SnGe3O4 [Cmmm] was studied in DFT (PBE), where its ρ equals 5.844 g/cc, its average nearest-neighbour interatomic distance equals 2.392 angstrom, its a equals 6.886 angstrom, its lattice parameter b equals 9.693 angstrom, its length of lattice vector c equals 3.411 angstrom and its average distance from the O site to its 6 nearest neighbors equals 2.424 angstrom.

AsCd2I [P3m1, No. 156] (shear strain of +3% between the [0001] and [1-100] directions) was studied in PET-OMAD-S+D3(BJ) (machine-learned potential), where its strain-induced change in total energy equals 0.053 meV per atom and its shearing stress equals 0.021 GPa.

Within r2SCAN+D3(BJ), Cd6Se5Te [R3, No. 146] (+1% strain applied along the [0001] axis) is found to have a calculated minimum direct band gap of 1.048 eV.

Within DFT (PBE), a sheet of GeSe is found to have an EA of 3.68 eV.

Within DFT-LDA, intermetallic Zr2Fe3Ga [P63/mmc, No. 194] (+2.4% biaxial strain parallel to (10-10)) is found to have a calculated bandgap energy of 0.00 eV.

SrZnO2 (strontium zinc oxide) [P3m1, No. 156] (at 0.5 GPa) was studied in CHGNet 0.3.0 (machine-learned potential), where its c44 equals 17.45 GPa, its isotropic Poisson ratio (VRH) equals 0.417, its longitudinal sound velocity vl (polycrystalline) equals 4.785 km/s, its polycrystalline transverse sound velocity equals 1.802 km/s and its Debye characteristic temperature from elastic data equals 236.4 K.

Within DFT (PBEsol), an atomically thin sheet of Nb2MoWS8 (niobium molybdenum tungsten sulfide) (biaxially strained in plane by +1%) is found to have a calculated bandgap energy of 0.00 eV.

Within SevenNet-0 (machine-learned potential), Ba2TiPbO6 (barium titanium lead oxide) [P4/mmm, No. 123] is found to have an E_form of -2.41 eV atom⁻¹.

RuSTe [Cm, No. 8] (-1% biaxial strain parallel to (001)) was studied in SevenNet-l3i5 (machine-learned potential), where its average volume per atom equals 20.6 Å³/atom.

Within DFT-LDA, orthorhombic iron diselenide (remark: doubtful: it includes the strain energy of another functional's geometry) is found to have an E_form of -0.52 eV atom⁻¹. Experiment gives it a formation enthalpy of -108.7 kJ/mol (powder, 298.15 K, assessed thermochemical data).

cubic pyrochlore bismuth pyrotitanate was studied in r2SCAN meta-GGA (remark: doubtful), where its direction-averaged hole mass mh (harmonic mean) equals 3.503 m_0.

Within MACE-MPA-0 (machine-learned potential), an atomically thin sheet of MoReS4 (molybdenum rhenium sulfide) (biaxially strained in plane by +0.75%) is found to have a strain-induced change in total energy of 2.126 meV per atom and an average in-plane stress σ2D (+ tensile, − compressive) of 1.482 N/m.